DFT results

rhombohedral ZnSnO3 (zinc metastannate) [R3m]; PET-MAD-S 1.6+D3(BJ) (machine-learned potential) (remark: without LO-TO splitting); ω_max(Γ): 600 cm-1
rhombohedral Ta3NbCo8 [R3m]; PET-OMat-S (machine-learned potential); Voigt–Reuss–Hill shear modulus: 115.1 GPa; aggregate Young's modulus Y (VRH): 292.5 GPa; elastic stiffness c11: 373.6 GPa; elastic stiffness c12: 136.9 GPa; elastic stiffness c13: 126.2 GPa; elastic stiffness c33: 385.1 GPa
tetragonal Ba2MnCoO6 [P4/mmm]; MACE-MPA-0 (machine-learned potential); lowest optical-branch frequency at the BZ center (negative for an imaginary mode): -137.2 cm-1
hexagonal Dy3NiGaS7 [P6_3]; PBE; mean atomic volume: 20 A^3/atom
trigonal Hg3Zn5S8 [P3m1], +1% equibiaxial strain in (0001); Stillinger-Weber (force field); E(ε) − E(0): 1.860 meV per atom; direction-averaged in-plane stress σip (positive for tension): 1.375 GPa
SnSiO4 [C2], -3% biaxial strain in the (001) plane; PBE (remark: doubtful); harmonic mean of the directional hole effective masses: 6.914 m₀
cubic WP (tungsten phosphide) [Fm-3m], under 10 GPa pressure; WC (remark: doubtful: it includes the strain energy of another functional's geometry); ΔH relative to the WC structure type: 855.0 meV per atom
trigonal ZrSnSSe3 [P3m1], +2% equibiaxial strain in (0001); PBE+D3(BJ); mean atomic volume: 25 A^3/atom
Tl2MnGeTe4 [I-42m], +2.4% biaxial strain in the (001) plane; RPBE; maximum spin magnetic moment on a single atom: 4.430 μ_B
phenacite-type germanium(IV) nitride; PBE; theoretical Eg: 2.2 eV
Co4HfTiGe4 [Cmmm]; PBEsol; mean atomic volume: 14 A^3/atom
rhombohedral BiSb3S2Te4 [R3m], +2.4% equibiaxial strain in (001); PBE+D3(BJ); mean atomic volume: 30 A^3/atom
monoclinic Y3Sc2InN6 [P2/m]; PBE; mean atomic volume: 13 A^3/atom
hexagonal In2GaAlS6 [P-6m2], under 4 GPa pressure; PBEsol; mean atomic volume: 20 A^3/atom
rhombohedral Mg2Zn3O5 [R3m], -2% [0001] uniaxial strain; mBJ; theoretical Eg: 3.1 eV; vs measured: Zn0.6Mg0.4O (alloy, wurtzite, P63mc): optical gap 4.35 eV (film, 298 K, approximate, excitonic absorption edge, barrier layers, optical transmittance)
SiS2-type beryllium chloride, -1% equibiaxial strain in (100); rVV10; lowest optical-branch frequency at the BZ center (negative for an imaginary mode): 77.06 cm-1
tetragonal HfZrO4 (HZO) [P-4m2], +1.5% equibiaxial strain in (001); HSE06@PBE; theoretical Eg: 6.0 eV
rhombohedral Zr3Si3N8 [R-3m]; GLLB-SC; CBM effective mass: 0.60 m₀
hexagonal NbTiN2 [P-6m2]; PET-OMAD-S (machine-learned potential); lowest optical-branch frequency at the BZ center (negative for an imaginary mode): 198.5 cm-1
cubic ScAl3N4 [Pm-3m], under 8 GPa pressure; PBE (remark: without LO-TO splitting); ω_max(Γ): 721 cm-1
TiTaCN [P4/mmm]; PBE; formation enthalpy: -1.1 eV atom⁻¹
Mo2RhNiAl4 [R-3m]; LDA (remark: without LO-TO splitting); ω_max(Γ): 364 cm-1
hexagonal Fe2AsBr [P-6m2], spin-unpolarized; LDA (remark: doubtful: it includes the strain energy of another functional's geometry); energy difference E − E(FM start): 84.46 meV per Fe atom
marcasite-type RuP2 [Pnnm], -3% biaxial strain in the (100) plane; PBEsol; lattice constant a: 5.207 angstrom; b-axis lattice constant: 5.693 angstrom; c-axis lattice parameter: 2.776 angstrom; calculated density: 6.579 g/cm^3; average nearest-neighbor distance ⟨dNN⟩: 2.248 angstrom; minimum first-shell coordination distance d_min of Ru: 2.293 angstrom; vs measured: RuP2 (Pnnm): a = 5.117, b = 5.891, c = 2.871 Å (diffraction, on the paper's own axes); unstrained RuP2 (Pnnm): density 6.261 g/cm³ (x-ray)
trigonal ZrNb5CN5 [P3m1], +3% [11-20] uniaxial strain, lateral dimensions fixed; PBEsol; electronic DOS in a window of about ±0.4 eV centered on the Fermi energy: 0.303 states/eV per atom; E(ε) − E(0): 15.96 meV per atom; stress along the uniaxial loading direction (positive for tension): 15.94 GPa
trigonal Mg2GeO4 (magnesium orthogermanate) [P-3m1]; rigid-ion Morse (force field); lowest optical-branch frequency at the BZ center (negative for an imaginary mode): 47.65 cm-1
hexagonal WSSe [P-6m2]; PBE+D3(BJ) (remark: doubtful); CBM effective mass: 0.44 m₀
Ni3Sn-type Mg3Cd; PET-MAD-S 1.6 (machine-learned potential); mean atomic volume: 21 A^3/atom
monoclinic Rb2SrPbBr6 [P2_1/c], -2.4% [100] uniaxial strain; PBE; harmonic mean of the directional hole effective masses: 0.511 m₀; E(ε) − E(0): 1.752 meV per atom; stress along the uniaxial loading direction (positive for tension): -0.565 GPa
cubic Pb2SnTiO6 [Fm-3m], under 6 GPa pressure; LDA; theoretical minimum direct energy gap: 2.502 eV
SeS2 [C2], +1% biaxial strain in the (010) plane; PET-MAD-S 1.6+D3(BJ) (machine-learned potential) (remark: doubtful: it relaxed to a cell whose proportions differ from the given one's by over 8%); E(ε) − E(0): 1.274 meV per atom; direction-averaged in-plane stress σip (positive for tension): 0.605 GPa
monoclinic NiCuIn2 [P2/m]; MACE-MPA-0 (machine-learned potential); K0: 83 GPa